* Ga2Tl2S3Te (P3m1, No. 156): MACE-MPA-0+D3(BJ) (machine-learned potential) lowest zone-centre optic mode frequency (negative when imaginary) 18.15 1/cm
* SnCdSiO5 (C2/c, No. 15): r2SCAN meta-GGA volume 12.2 Å³/atom
* GaZnRhIr (F-43m, No. 216): r2SCAN+SOC volume 13.5 Å³/atom
* CoMoN2 (P63mc): AM05 net magnetic moment μ 0.20 μB/atom
* FeLiBr4 (I-4, No. 82): r2SCAN meta-GGA lowest zone-centre optic mode frequency (negative when imaginary) 39.23 1/cm
* GaNi4Ti (F-43m, No. 216): PET-OMat-S (machine-learned potential) E_f -0.35 eV per atom
* A15 AuNb3, -1.5% biaxial strain in the (111) plane: HISS volume 17.4 Å³/atom; vs experimental value: unstrained AuNb3 (Pm-3n): volume = 17.56 Å³/atom (diffraction)
* Pt3S2Se4 (P3m1, No. 156): HSE06 hybrid DFT theoretical smallest direct gap 1.054 eV